Simulation summary

Ga2PAs (R-3m), on the lattice of Al2PAs; DFT-PBEsol; density of electronic states g(E) within roughly 0.2 eV on either side of the Fermi level: 0.448 states/eV per atom; mean Fermi velocity ⟨v_F⟩: 8.420 10⁵ m/s; direction-averaged Drude plasma frequency: 8.058 eV; basal-plane Drude plasma energy ħω_p: 8.036 eV; intraband plasma frequency ω_p (E ∥ c): 8.103 eV; product of resistivity and electron mean free path, averaged over directions: 8.033 10⁻¹⁶ Ω m²
MoGeC2 (R3m); DFT-r2SCAN; density of electronic states g(E) within roughly 0.2 eV on either side of the Fermi level: 0.356 states/eV per atom; mean Fermi velocity ⟨v_F⟩: 3.258 10⁵ m/s; direction-averaged Drude plasma frequency: 3.001 eV; basal-plane Drude plasma energy ħω_p: 3.476 eV; intraband plasma frequency ω_p (E ∥ c): 1.687 eV; product of resistivity and electron mean free path, averaged over directions: 21.61 10⁻¹⁶ Ω m²
Ta2Si (I4/mcm), +2% biaxial strain parallel to (110); DFT-PBEsol; density of electronic states g(E) within roughly 0.2 eV on either side of the Fermi level: 0.559 states/eV per atom; direction-averaged Drude plasma frequency: 3.422 eV; product of resistivity and electron mean free path, averaged over directions: 16.90 10⁻¹⁶ Ω m²; energy relative to the unstrained structure: 16.16 meV per atom; average in-plane stress (σ_xx + σ_yy)/2 (tensile > 0): 7.879 GPa
Os2Al3 (I4/mmm); DFT-PBEsol; density of electronic states g(E) within roughly 0.2 eV on either side of the Fermi level: 0.397 states/eV per atom; direction-averaged Drude plasma frequency: 4.418 eV; basal-plane Drude plasma energy ħω_p: 5.097 eV; intraband plasma frequency ω_p (E ∥ c): 2.572 eV; product of resistivity and electron mean free path, averaged over directions: 14.98 10⁻¹⁶ Ω m²; resistivity–mean free path product in the basal plane: 11.54 10⁻¹⁶ Ω m²
Hf2NbC2N (I4mm); DFT-PBEsol; density of electronic states g(E) within roughly 0.2 eV on either side of the Fermi level: 0.286 states/eV per atom; arithmetic mean of the Voigt and Reuss shear moduli: 198.9 GPa; modulus of elasticity (Hill average): 484.3 GPa; stiffness matrix element C11: 551.3 GPa; stiffness matrix element C12: 212.0 GPa; stiffness matrix element C13: 113.9 GPa
Cu3Ni (P-6m2); DFT (LDA); density of electronic states g(E) within roughly 0.2 eV on either side of the Fermi level: 0.512 states/eV per atom; mean Fermi velocity ⟨v_F⟩: 5.404 10⁵ m/s
D022 TiAl3 (I4/mmm); DFT-r2SCAN; density of electronic states g(E) within roughly 0.2 eV on either side of the Fermi level: 0.406 states/eV per atom; mean Fermi velocity ⟨v_F⟩: 5.041 10⁵ m/s; direction-averaged Drude plasma frequency: 4.418 eV; basal-plane Drude plasma energy ħω_p: 4.549 eV; product of resistivity and electron mean free path, averaged over directions: 14.30 10⁻¹⁶ Ω m²; resistivity–mean free path product in the basal plane: 13.97 10⁻¹⁶ Ω m²
Ta2WRu (P4/mmm); DFT (LDA); density of electronic states g(E) within roughly 0.2 eV on either side of the Fermi level: 0.448 states/eV per atom
In2GaAs3 (P-3m1); RPBE+D3 (remark: doubtful); density of electronic states g(E) within roughly 0.2 eV on either side of the Fermi level: 0.521 states/eV per atom
theta-TaN (P-6m2), +2.25% uniaxial strain along [1-100], other dimensions held; LDA (VWN); density of electronic states g(E) within roughly 0.2 eV on either side of the Fermi level: 0.036 states/eV per atom
SrZn2Sb2 (P-3m1), +1.5% biaxial strain parallel to (0001); DFT-PBEsol (remark: doubtful); density of electronic states g(E) within roughly 0.2 eV on either side of the Fermi level: 0.055 states/eV per atom
cubic LaH2, under 10 GPa; DFT-PBEsol; density of electronic states g(E) within roughly 0.2 eV on either side of the Fermi level: 0.287 states/eV per atom; mean Fermi velocity ⟨v_F⟩: 5.521 10⁵ m/s; direction-averaged Drude plasma frequency: 4.320 eV; product of resistivity and electron mean free path, averaged over directions: 15.21 10⁻¹⁶ Ω m²; vs expt.: LaH2 (Fm-3m): plasma energy = 3.88 eV (film, ellipsometry)
LaNi2Si2 (I4/mmm); PW91; density of electronic states g(E) within roughly 0.2 eV on either side of the Fermi level: 0.763 states/eV per atom
ZrLi (Pm-3m), in the unit cell of ZrRu; RPBE; density of electronic states g(E) within roughly 0.2 eV on either side of the Fermi level: 0.984 states/eV per atom; mean Fermi velocity ⟨v_F⟩: 3.396 10⁵ m/s; direction-averaged Drude plasma frequency: 4.489 eV; product of resistivity and electron mean free path, averaged over directions: 9.781 10⁻¹⁶ Ω m²
face-centered tetragonal In, under 2 GPa; WC; density of electronic states g(E) within roughly 0.2 eV on either side of the Fermi level: 0.438 states/eV per atom; mean Fermi velocity ⟨v_F⟩: 15.54 10⁵ m/s; direction-averaged Drude plasma frequency: 10.99 eV; basal-plane Drude plasma energy ħω_p: 11.19 eV; intraband plasma frequency ω_p (E ∥ c): 10.58 eV; product of resistivity and electron mean free path, averaged over directions: 6.794 10⁻¹⁶ Ω m²; vs expt.: In (I4/mmm) at ambient pressure: plasma energy = 10.9 eV (unrestricted Drude plus two-Lorentz fit)
rock-salt TiN (Fm-3m); DFT-PBEsol; density of electronic states g(E) within roughly 0.2 eV on either side of the Fermi level: 0.401 states/eV per atom; mean Fermi velocity ⟨v_F⟩: 7.362 10⁵ m/s; direction-averaged Drude plasma frequency: 7.923 eV; product of resistivity and electron mean free path, averaged over directions: 5.941 10⁻¹⁶ Ω m²; vs expt.: plasma energy = 7 eV
RuCoNiAl3 (P4mm); DFT-PBEsol; density of electronic states g(E) within roughly 0.2 eV on either side of the Fermi level: 0.407 states/eV per atom; arithmetic mean of the Voigt and Reuss shear moduli: 111.6 GPa; modulus of elasticity (Hill average): 280.4 GPa; stiffness matrix element C11: 297.9 GPa; stiffness matrix element C12: 142.7 GPa; stiffness matrix element C13: 127.2 GPa
PtAu (R-3m); DFT-PBEsol; density of electronic states g(E) within roughly 0.2 eV on either side of the Fermi level: 0.588 states/eV per atom; mean Fermi velocity ⟨v_F⟩: 6.362 10⁵ m/s; direction-averaged Drude plasma frequency: 6.908 eV; basal-plane Drude plasma energy ħω_p: 7.206 eV; intraband plasma frequency ω_p (E ∥ c): 6.268 eV; product of resistivity and electron mean free path, averaged over directions: 8.089 10⁻¹⁶ Ω m²
MoCu2Al (F-43m); WC; density of electronic states g(E) within roughly 0.2 eV on either side of the Fermi level: 1.068 states/eV per atom; mean Fermi velocity ⟨v_F⟩: 2.141 10⁵ m/s; electron spin polarization in an energy window around E_F: 8.34 %; max. atomic spin moment m_s: 0.480 μB
nickeline (NiAs) (P63/mmc), under 10 GPa; WC; density of electronic states g(E) within roughly 0.2 eV on either side of the Fermi level: 0.500 states/eV per atom
NiAs-type SnCu; DFT-PBEsol; density of electronic states g(E) within roughly 0.2 eV on either side of the Fermi level: 0.329 states/eV per atom; mean Fermi velocity ⟨v_F⟩: 11.60 10⁵ m/s; arithmetic mean of the Voigt and Reuss shear moduli: 39.47 GPa; modulus of elasticity (Hill average): 103.5 GPa; stiffness matrix element C11: 132.7 GPa; stiffness matrix element C12: 84.11 GPa
CuAl3 (P4/mmm); DFT-r2SCAN; density of electronic states g(E) within roughly 0.2 eV on either side of the Fermi level: 0.279 states/eV per atom; mean Fermi velocity ⟨v_F⟩: 11.51 10⁵ m/s
ZrTe (P-6m2), +2.4% uniaxial strain along [0001]; DFT-r2SCAN (remark: doubtful); density of electronic states g(E) within roughly 0.2 eV on either side of the Fermi level: 0.131 states/eV per atom
LuPO3 (R-3c); DFT-PBEsol; density of electronic states g(E) within roughly 0.2 eV on either side of the Fermi level: 0.609 states/eV per atom; stiffness matrix element C11: 180.0 GPa; stiffness matrix element C12: 192.1 GPa; stiffness matrix element C13: 89.70 GPa; stiffness matrix element C33: 65.28 GPa; stiffness matrix element C44: 64.98 GPa
V (Im-3m), under 8 GPa; DFT (LDA); density of electronic states g(E) within roughly 0.2 eV on either side of the Fermi level: 1.611 states/eV per atom; mean Fermi velocity ⟨v_F⟩: 4.386 10⁵ m/s; direction-averaged Drude plasma frequency: 9.086 eV; product of resistivity and electron mean free path, averaged over directions: 3.140 10⁻¹⁶ Ω m²; vs expt.: V (Im-3m) at ambient pressure: plasma energy = 5.2 eV
RuCoSi2 (P4/mmm), on the lattice of RuCoAl2; DFT-PBE; density of electronic states g(E) within roughly 0.2 eV on either side of the Fermi level: 0.648 states/eV per atom; mean Fermi velocity ⟨v_F⟩: 3.002 10⁵ m/s; arithmetic mean of the Voigt and Reuss shear moduli: 48.42 GPa; modulus of elasticity (Hill average): 132.0 GPa; stiffness matrix element C11: 271.9 GPa; stiffness matrix element C12: 111.5 GPa
ZrHfCN (P4/mmm); DFT-PBE; density of electronic states g(E) within roughly 0.2 eV on either side of the Fermi level: 0.229 states/eV per atom; mean Fermi velocity ⟨v_F⟩: 8.683 10⁵ m/s
anti-CdI2-type Ta2C, -3.6% biaxial strain parallel to (0001); RPBE; density of electronic states g(E) within roughly 0.2 eV on either side of the Fermi level: 0.219 states/eV per atom; energy relative to the unstrained structure: 67.38 meV per atom; average in-plane stress (σ_xx + σ_yy)/2 (tensile > 0): -22.30 GPa
CuAu3 (Pm-3m), in the unit cell of LiAu3; DFT (LDA) (remark: doubtful); density of electronic states g(E) within roughly 0.2 eV on either side of the Fermi level: 0.315 states/eV per atom
NbRuGa2 (I-4m2), in the unit cell of NbRuAl2; DFT-PBE; density of electronic states g(E) within roughly 0.2 eV on either side of the Fermi level: 0.559 states/eV per atom; mean Fermi velocity ⟨v_F⟩: 3.623 10⁵ m/s
C40 NbSi2 (P6422); DFT-r2SCAN; density of electronic states g(E) within roughly 0.2 eV on either side of the Fermi level: 0.363 states/eV per atom
ScCuSn (F-43m); WC; density of electronic states g(E) within roughly 0.2 eV on either side of the Fermi level: 0.174 states/eV per atom; mean Fermi velocity ⟨v_F⟩: 3.889 10⁵ m/s